Computed values

With GGA-PBEsol, we obtain for chalcopyrite ZnSiP2 (+2% equibiaxial strain in (100)) a volume of 19 Å³ per atom.

Calculations on triclinic Hg3As2Cl2 in P-1, triclinic with r²SCAN+D3(BJ) yield a volume of 29 Å³ per atom.

With HSE, we obtain for V2Pd in P4/nmm a volume of 14 Å³ per atom.

Calculations on Hg7S2Te5 in R3m with GGA-PBEsol yield a volume of 32 Å³ per atom.

Calculations on trigonal Sn5Si7 in P3m1, trigonal with DFT-LDA yield a volume of 25 Å³ per atom.

With DFT-LDA, we obtain for Sr2STe in R-3m a volume of 30 Å³ per atom.

With GGA-PBEsol, we obtain for tetragonal Ta3Mo in P4/mmm, tetragonal a volume of 17 Å³ per atom.

With MACE-MPA-0 (machine-learned potential), we obtain for trigonal GaPbIO6 in P312, trigonal (+1% equibiaxial strain in (0001)) a volume of 15 Å³ per atom.

Calculations on Ga3AlPAs3 in R3m (-1.2% biaxial strain in the (11-20) plane) with r²SCAN+rVV10 yield a volume of 22 Å³ per atom.

With LAK, we obtain for AlW3 in P4/mmm a volume of 16 Å³ per atom.

With GGA-PBEsol, we obtain for orthorhombic SrTiO3 in Imma, orthorhombic a volume of 12 Å³ per atom. Experiment gives SrTiO3 (Pm-3m) a volume of 11.85 Å³/atom (diffraction).

Calculations on K3RbAg2Bi2 in Pm with HSE yield a volume of 38 Å³ per atom.

With r²SCAN, we obtain for D03-ordered Fe3Al (+1.2% equibiaxial strain in (111)) a volume of 12 Å³ per atom.

Calculations on gamma-GeSi2N4 (at p = 7.5 GPa) with PET-OMat-S (machine-learned potential) yield a volume of 9 Å³ per atom.

Calculations on rhombohedral CdGaPSe in R3m, rhombohedral with r²SCAN yield a volume of 24 Å³ per atom.

Calculations on Ag5Si in P-62m with HSE yield a volume of 17 Å³ per atom.

Calculations on MgIn2SnN4 in I-42m with PET-OMat-S (machine-learned potential) yield a volume of 15 Å³ per atom.

Calculations on MgBeCd4Se2Te4 in C2 (-1% uniaxial strain along [010]) with PET-MAD-S 1.6 (machine-learned potential) yield a volume of 30 Å³ per atom.

With r²SCAN+rVV10, we obtain for hexagonal BaAl2O4 in P6_322, hexagonal (uniaxially strained by -1.5% along [1-100]) a volume of 15 Å³ per atom. In the lab, unstrained BaAl2O4 (P6322) shows a volume of 14.88 Å³/atom (diffraction).

Calculations on trigonal TaTi2SiC4 in P3m1, trigonal with r²SCAN+SOC yield a volume of 13 Å³ per atom.

Calculations on trigonal AgAlSe2 in P3m1, trigonal with HSE yield a volume of 21 Å³ per atom. When AgAlSe2 (I-42d) is measured, the volume is 23.83 Å³/atom (diffraction).

Calculations on monoclinic AuGeAs2 in C2/m, monoclinic (-0.75% equibiaxial strain in (010)) with PET-OMat-S (machine-learned potential) yield a volume of 21 Å³ per atom.

Calculations on rhombohedral Cs2SeN2 in R-3m, rhombohedral with MS-PBEl yield a volume of 34 Å³ per atom.

With r²SCAN+D3(BJ), we obtain for triclinic Mg2Cd2Se2TeS in P1, triclinic a volume of 28 Å³ per atom.

With CHGNet 0.3.0 (machine-learned potential), we obtain for tetragonal Cs3Ag2Cl2Br3 in I4/mmm, tetragonal (uniaxially strained by -1% along [110]) a volume of 39 Å³ per atom.

With PET-OMAD-S (machine-learned potential), we obtain for tetragonal In3As2N in I-4m2, tetragonal a volume of 23 Å³ per atom.

Calculations on Hg2Mg2Se3Te in P-4m2 (-1.6% biaxial strain in the (100) plane) with DFT-LDA yield a volume of 27 Å³ per atom.

Calculations on geikielite (MgTiO3) (+3% equibiaxial strain in (11-20)) with PET-OMat-S+D3(BJ) (machine-learned potential) yield a volume of 11 Å³ per atom. As measured, unstrained MgTiO3 (R-3) has a volume of 10.25 Å³/atom (diffraction).

With r²SCAN, we obtain for rhombohedral Zn2Ga3AlO8 in R-3m, rhombohedral (+3% equibiaxial strain in (0001)) a volume of 11 Å³ per atom.

Calculations on rhombohedral CdZn2In2O6 in R3m, rhombohedral (+3% equibiaxial strain in (11-20)) with SevenNet-0 (machine-learned potential) yield a volume of 14 Å³ per atom.

With HSE, we obtain for ScZrNi2 in Cmmm a volume of 16 Å³ per atom.

With r²SCAN, we obtain for rhombohedral Ti2SiC in R3m, rhombohedral a volume of 13 Å³ per atom.